1. Ta$_{2}$ZrTiSi$_{2}$ (I4mm): DFT (LDA) electronic density of states near the Fermi level (within about 0.2 eV) 0.491 states/eV per atom
2. AlBiO3 (C2/m), +2% biaxial strain in the (001) plane: MS1 mean atomic volume 12.6 Å³/atom
3. AuBa$_{2}$P (R3m): TASK computed minimum direct band gap 1.715 eV
4. half-Heusler NiLuSb (F$\bar{4}$3m), pressure: 8 GPa: DFT-r2SCAN cell length a 6.090 angstrom, mass density 10.45 g/cc, average nearest-neighbor distance 2.637 angstrom, shortest Lu–X distance (X in the first shell) 2.637 angstrom, maximum distance from Lu to its first-shell neighbors 2.637 angstrom, ΔV/V$_{0}$ -6.343 %; vs experiment: NiLuSb (F-43m) at ambient pressure: a = 6.226 Å (295 K, powder X-ray diffraction)
5. AlInS$_{3}$ (R3m), +0.75% (0001) biaxial strain: r²SCAN+D3(BJ) cell length a 3.771 angstrom, c-axis lattice parameter 26.73 angstrom, mass density 3.601 g/cc, average nearest-neighbor distance 2.352 angstrom, shortest In–X distance (X in the first shell) 2.524 angstrom, maximum distance from In to its first-shell neighbors 2.711 angstrom
6. CaAuB (P-6m2): HISS (remark: doubtful) Fermi velocity averaged over the Fermi surface 6.929 10⁵ m/s
7. Hf$_{4}$SiC$_{2}$As (P$\bar{6}$m2): vdW-DF2 mean atomic volume 16.7 Å³/atom
8. B$_{4}$P$_{2}$AsSb (Pmm2): DFT-PBEsol lowest zone-centre optic mode frequency (negative when imaginary) 133.6 cm^-1
9. elpasolite-type AlNaCs$_{2}$F$_{6}$, +1% (001) biaxial strain: DFT-HSE06 computed band gap 8.97 eV
10. GaZnScHf (F$\bar{4}$3m): DFT-r2SCAN lowest zone-centre optic mode frequency (negative when imaginary) 148.3 cm^-1
11. Mg$_{2}$Pb$_{2}$S$_{3}$Se (R$\bar{3}$m): DFT-HSE06 computed band gap 0.84 eV
12. iron monophosphide (FeP) (I4$_{1}$md): HSEsol computed band gap 0.00 eV
13. NiZnMg$_{2}$ (P4/mmm): DFT-HSE06 computed band gap 0.00 eV
14. Fe3Co4Ga (P4/mmm): WC net magnetization 1.77 Bohr magnetons per atom
15. chalcopyrite-type zinc germanium phosphide, +1% (110) biaxial strain: SevenNet-0 (machine-learned potential) lowest zone-centre optic mode frequency (negative when imaginary) 88.95 cm^-1
16. CoFeNb$_{10}$ (I4/mmm): HSEsol net magnetization 0.14 Bohr magnetons per atom
17. ZnAg$_{2}$GeTe$_{4}$ (I$\bar{4}$2m): DFT-r2SCAN formation enthalpy -0.19 eV atom⁻¹
18. Zr$_{3}$SnSTe$_{7}$ (P3m1): SCAN+rVV10 computed band gap 0.00 eV
19. PtAg2 (I4/mmm): DFT-PBEsol phonon-limited in-plane resistivity ρ$_{ab}$ at 300 K 3.087 micro-ohm cm, c-axis electron-phonon resistivity at 300 K 3.888 micro-ohm cm, EPC constant λ 0.163, electron mean free path at 300 K 29.39 nm
20. ordered GeS$_{1.5}$Se$_{0.5}$ (Pm): DFT-HSE06 computed minimum direct band gap 1.018 eV
21. MgGeF6 (Fm-3m): DFT-PBEsol mean atomic volume 13.6 Å³/atom
22. HgLaKBr$_{6}$ (P312), pressure: 1 GPa: TM mean atomic volume 34.4 Å³/atom
23. NbSr$_{2}$O$_{4}$ (I4/mmm): DFT-PBEsol mean atomic volume 14.3 Å³/atom
24. Sc3In2Al2N7 (R-3m), -2% biaxial strain in the (0001) plane: DFT-r2SCAN ΔE vs. the undeformed cell 14.60 meV per atom, ⟨σ$_{∥}$⟩ (tension positive) -11.17 GPa